DFT results

With rVV10, we obtain for rhombohedral Sn$_2$SiC [R3m, No. 160] a calculated E$_{gap}$ of 0.00 eV.
With GGA-PBEsol, we obtain for rhombohedral TiNbCo$_4$ [R$\bar{3}$m, No. 166] a volume of 11.9 Å3/atom.
With PET-OMat-S (machine-learned potential), we obtain for tetragonal PtNiCu$_6$ [P4/mmm, No. 123] a polycrystalline shear modulus in the Voigt-Reuss-Hill approximation of 57.41 GPa, a VRH Young's modulus of 154.2 GPa, a C$_{11}$ of 206.9 GPa, a C$_{12}$ of 138.5 GPa, a C$_{13}$ of 146.1 GPa and a C$_{33}$ of 197.6 GPa.
Calculations on trigonal In$_2$GaP$_3$ [P3m1, No. 156] with HSE06@PBE yield a calculated min. direct gap of 1.073 eV.
With PET-OMat-S (machine-learned potential), we obtain for FeOF [Pmn21] (-2.4% biaxial strain in the (001) plane) a volume of 11.4 Å3/atom.
Calculations on trigonal WSeTe [P$\bar{3}$m1, No. 164] with rev-vdW-DF2 (remark: without LO-TO splitting) yield a top zone-centre optical mode of 275 cm⁻¹.
Calculations on tetragonal Pd$_4$FePt$_3$ [I4/mmm, No. 139] with GGA-PBE (remark: doubtful: it includes the strain energy of another functional's geometry) yield a formation energy of -0.06 eV per atom.
With PET-MAD-S 1.6 (machine-learned potential), we obtain for triclinic RbCdGeAs$_2$ [P$\bar{1}$, No. 2] (-1.2% strain applied along the [100] axis) a strain energy E$_s$ of 0.382 meV/atom and a longitudinal stress in uniaxial tension (+) or compression (−) of -0.370 GPa.
Calculations on monoclinic IrPt$_3$Si$_4$ [Pm, No. 6] with GGA-PBE yield a volume of 15.1 Å3/atom.
With GGA-PBEsol, we obtain for half-Heusler YNiSb a ν (Hill average) of 0.245, a polycrystalline longitudinal sound velocity of 5.034 km/s, a transverse elastic wave velocity in the polycrystal of 2.926 km/s and a Θ$_D$ (elastic) of 352.9 K.
When unstrained HfSiO4 (I41/amd) is measured, the volume is 10.73 Å³/atom (diffraction). With r2SCAN+SOC, we obtain for cubic hafnium silicate [F$\bar{4}$3m, No. 216] (-3.6% strain applied along the [111] axis) a volume of 22.7 Å3/atom.
Calculations on tetragonal NbMoO$_4$ [I$\bar{4}$m2, No. 119] with GGA-PBE yield a mass per unit volume of 5.333 g/cm3, a mean nearest-neighbour distance of 2.027 angstrom, an a-axis lattice constant of 4.006 angstrom, a c of 9.814 angstrom and a Mo-site bond length averaged over the 6 nearest neighbours of 2.074 angstrom.
With GGA-PBE, we obtain for NaHo4Co10P10 [I4/m] a formation energy of -0.94 eV per atom.
Calculations on CrSe2 [P63/mmc] with rev-vdW-DF2 yield a formation energy of -0.49 eV per atom.
Calculations on CuAu-I ordered InGaAs2 [P-4m2] with SCAN (remark: doubtful: it includes the strain energy of another functional's geometry) yield a formation energy of -0.34 eV per atom.
In the lab, In0.5Ga1.5O3 (alloy, monoclinic beta-Ga2O3 type (dominant), C2/m) shows a band gap of 4.55 eV (film). Calculations on monoclinic InGa$_3$O$_6$ [Cm, No. 8] with rSCAN yield a calculated E$_{gap}$ of 2.51 eV.
With rev-vdW-DF2, we obtain for MoSSe [P3m1] a K$_0$ of 50 GPa.
Calculations on orthorhombic Sr$_2$ScMnO$_5$F [Pmmm, No. 47] with GGA-PBE (remark: not the ground state; doubtful) yield a density of states within about 0.2 eV of the Fermi energy of 0.115 states/eV per atom and a spin polarisation near the Fermi level of 91.53 %.
Calculations on HfWO5 [Pmma] with GGA-PBEsol yield a polycrystalline shear modulus in the Voigt-Reuss-Hill approximation of 85.09 GPa, a VRH Young's modulus of 224.3 GPa, a ν (Hill average) of 0.318, a polycrystalline longitudinal sound velocity of 6.159 km/s, a transverse elastic wave velocity in the polycrystal of 3.182 km/s and a Θ$_D$ (elastic) of 457.2 K.
With GGA-PBE, we obtain for PbSrHf2O6 [Amm2] a mass per unit volume of 8.541 g/cm3, a mean nearest-neighbour distance of 2.146 angstrom, an a-axis lattice constant of 8.314 angstrom, a unit cell dimension b of 5.868 angstrom, a c of 5.959 angstrom and a Pb-site bond length averaged over the 12 nearest neighbours of 2.992 angstrom.
With r²SCAN, we obtain for orthorhombic GeHf$_3$O$_8$ [Cmmm, No. 65] an electron effective mass of 0.58 m_e.
With GGA-PBEsol, we obtain for trigonal Mg$_2$Cd$_3$Zn$_3$O$_8$ [P3m1, No. 156] (+1.2% (11$\bar{2}$0) biaxial strain) a volume of 13.6 Å3/atom.
Calculations on VFe2Al [Fm-3m] with GGA-PBE yield a lowest zone-center optical phonon frequency (negative if imaginary) of 231.5 cm⁻¹.
Calculations on Li2ZrWO6 [P4/m] with PBE+U yield a C$_{33}$ of 434.8 GPa and a C$_{44}$ of 54.08 GPa.